VMo4GeSi2 [I4/mcm] by r2SCAN => electronic DOS in a window of about ±0.4 eV centered on the Fermi energy 0.552 states/eV per atom
Tl2AlF5 [Cmcm], Zn substituting for Tl, 1 in 8 by HSE06 => a 9.380 angstrom, b 9.302 angstrom, c lattice constant 7.300 angstrom, average of the 10 shortest interatomic distances from the doping site 2.881 angstrom, ΔV/V (per-atom volumes) 4.335 %
PdTa(110) slab [P4/nmm, no. 129], slab thickness = 9.3 Å by EAM (force field) => E_surf 1.70 J/m²
In3HgZn2Ba6 [Immm, no. 71] by optB88-vdW => electronic DOS in a window of about ±0.4 eV centered on the Fermi energy 0.720 states/eV per atom
GaIn2TeSe2, neutral Va_Ga center (next to 1 In and 3 Te) in a sheet, 36-site supercell by HSE06 (remark: doubtful) => E_vac − E_VBM 5.73 eV
NpSe(110) slab [Fm-3m, no. 225], slab thickness = 10.1 Å by MACE-MPA-0 (machine-learned potential) => E_surf 1.08 J/m²
Y2Mg3(110) slab [P4/mmm, no. 123], slab thickness = 7.9 Å by HSE06 => electronic DOS in a window of about ±0.2 eV centered on the Fermi energy 0.800 states/eV per atom
Nb4Li4SO7 [Cm, no. 8] by r2SCAN => average distance from O to its 6 nearest neighbors 2.162 angstrom, average distance from S to its 6 nearest neighbors 2.411 angstrom
MoYO3 [Pnma, no. 62] by LDA (remark: not the ground state) => magnetic moment per atom 0.17 Bohr magnetons per atom
InAu6 [R-3, no. 148] by LDA => calculated band gap 0.00 eV
SnCuBa [P6_3/mmc, no. 194], neutral Va_Ba center, 24-atom supercell, referenced to the pure elements by optPBE-vdW (remark: doubtful: it includes the strain energy of another functional's geometry) => E_form 3.32 eV
Ga2In3As4Sb(11-20) slab [R3m, no. 160], slab thickness = 4.2 Å by LDA => E_vac − E_VBM 5.30 eV
NbTaLu2O8 [C2, no. 5] by SevenNet-l3i5 (machine-learned potential) => transverse sound velocity vt of the polycrystalline aggregate 2.744 km s⁻¹, θD from elastic constants 398.6 K
Al5RhZr [P4/mmm, no. 123], neutral Va_Rh center, 28-atom supercell, referenced to the pure elements by SevenNet-0 (machine-learned potential) => E_form 3.06 eV
Sn2Fe [Fmmm, no. 69], Cd_Sn center (site 2 of 2), site fraction 1/24 by r2SCAN => electronic DOS in a window of about ±0.4 eV centered on the Fermi energy 0.391 states/eV per atom, total spin magnetic moment of the cell 0.000 μB, largest on-site spin moment 2.335 μB
WCoCa2O6 [Fm-3m, no. 225] by r2SCAN => V/N 11.8 Å³/atom; vs measured: WCoCa2O6 (P21/c): volume 11.67 Å³/atom (diffraction)